Simulation summary

r2SCAN+D3(BJ) predicts that HfS2SnTe2 (P-3m1) has a ΔEf of -0.8 eV per atom. PBEsol+DMFT predicts that HfMn2O9Pb3 (P-3m1) has a calculated electronic band gap of 1.6 eV. PBEsol predicts that scheelite-type NaO4I (I41/a) (+0.5% biaxial strain in the (001) plane) has a frequency of the lowest Γ-point optical mode (negative values denote imaginary frequencies) of 88.14 1/cm, an ε∞ (isotropic average) of 3.336 and a static refractive index n(0) averaged over directions of 1.827. In the lab, unstrained NaO4I (H0_4, tetragonal, I41/a) shows a refractive index of 1.705 (at 589 nm, in the basal plane). mTASK predicts that Cs2NaScCl6 double perovskite (Fm-3m) (on the lattice of Cs2NaTbCl6) (remark: doubtful) has an effective mass of electrons of 5.47 m_0. HSE06 predicts that α-BMo has an atomic volume of 10 Å³/atom. Measurements on BMo (I41/amd) find a volume of 10.23 Å³/atom (diffraction). PBEsol predicts that Br5Cs2Na3 (C2/m) (using the Rb2Na3Br5 cell parameters) (remark: doubtful) has a direction-averaged hole mass mh (harmonic mean) of 1.191 m_0. HSEsol gives CaCu (P6_3/mmc) a calculated electronic band gap of 0.0 eV. HSE06 predicts that MgO8S2Sr (R-3) (remark: doubtful: it includes the strain energy of another functional's geometry) has a ΔEf of -2.2 eV per atom. rev-vdW-DF2 predicts that InBi (P-6m2) has an electronic density of states near the Fermi level (within about 0.2 eV) of 0.570 states/eV per atom and a Fermi velocity averaged over the Fermi surface of 9.269 10⁵ m/s. MEAM (force field) predicts that Mn3CoNi4 (P4/mmm) has an atomic volume of 12 Å³/atom. r2SCAN+rVV10 predicts that MgCo4Zn3 (P4/mmm) (remark: doubtful: it includes the strain energy of another functional's geometry) has a ΔEf of 0.1 eV per atom. HISS+SOC gives Bi2Te3-type In2Te3 (at p = 0.5 GPa) a calculated electronic band gap of 0.0 eV. As measured, In2Te3 (F-43m) at ambient pressure has a band gap of 1.04 eV (298 K, indirect). PET-OMat-S (machine-learned potential) gives As6O12W (R-3) a Hill shear modulus of 4.48 GPa, a VRH-averaged elastic modulus E of 10.06 GPa, an elastic constant C11 of 7.85 GPa, an elastic constant C12 of 1.29 GPa, an elastic constant C13 of 1.32 GPa and an elastic constant C33 of 19.80 GPa. r2SCAN gives AlBr2Cl2Cs (R3m) an effective mass of electrons of 0.40 m_0. HSE06 gives CaH4K2 (I4/mmm) a calculated electronic band gap of 4.6 eV. PET-OMAD-S (machine-learned potential) gives AlIn3P2Sb2 (P3m1) a ΔEf of -0.1 eV per atom.